Computed values

## K2CdSnTe4 (space group I-42m)
HSE results
calculated band gap: 1.46 eV

## KNb2O4 (space group Pmm2)
r²SCAN+rVV10 results
calculated band gap: 0.00 eV

## Cu4AsO8 (space group R3m)
r²SCAN results
calculated band gap: 0.42 eV

## Li2LuScO4 (space group P2/c)
DD-r²SCANH with spin-orbit coupling results
calculated band gap: 7.24 eV

## Cd3Te2Cl2 (space group I213)
HSE results
calculated band gap: 2.56 eV

## UVN3 (space group Pnma)
GGA-PBE results
calculated band gap: 0.00 eV

## Ac2ThGeSe3 (space group Cc)
r²SCAN+rVV10 results
calculated band gap: 0.56 eV

## NaCaFeF6 (space group P-31c)
r²SCAN+U results
calculated band gap: 4.12 eV

## Li2HgO2 (space group R-3m)
DD-r²SCANH with spin-orbit coupling results
calculated band gap: 4.24 eV

## Ba2AuI5 (space group C2/m)
HSE results
calculated band gap: 4.22 eV

## LuSCl (space group P63mc)
HSE results
calculated band gap: 4.47 eV

## spinel ZnSc2Se4
r²SCAN+rVV10 results
calculated band gap: 0.48 eV
experiment: band gap 1.35 eV (powder, diffuse reflectance)

## AlF3 (space group P-62c)
r²SCAN results
calculated band gap: 8.33 eV
experiment: AlF3 (R-3c): band gap 11.0 eV (approximate value)

## BaMnS2 (space group Cmcm)
r²SCAN+rVV10 results
calculated band gap: 1.95 eV

## Cs2MgBr2Cl2 (space group Pnma)
HSEsol results
calculated band gap: 5.84 eV

## wurtzite-derived ZnSiN2
HSE results
calculated band gap: 4.91 eV